First-principles data

According to r2SCAN+rVV10, Dy2SbSe (space group Pmmn) has a ΔE_f of -1.73 eV/atom.
According to r2SCAN, B2 IrAl (space group Pm-3m) has a V/N of 13.4 Å3/atom.
At the HSE06 level, B-niobia shows a V/N of 12.0 Å3/atom. As measured, it has a volume of 11.91 Å³/atom (diffraction).
At the r2SCAN+rVV10 level, Ag2ZnSiTe4 (space group I-4) shows a density of 5.80 g/cm3, a formation energy with respect to competing phases of 1 meV/atom and a crystal binding energy relative to isolated atoms of 3.05 eV/atom.
At the r2SCAN level, a (311)-oriented surface of Ti3N2 (space group C2/m) shows a surface energy σ of 1.77 J/m2.
According to r2SCAN+rVV10, Au3TaTe4 (space group P-43m) has a magnetization M of 0.00 μ_B/atom.
According to r2SCAN+rVV10, the (130) surface of Cs2Ge2S5 (space group C2/c) has a surface energy σ of 0.27 J/m2.
At the r2SCAN+rVV10 level, the (01-12) surface of CuSiAsTe (space group R3m) shows a surface energy σ of 0.41 J/m2.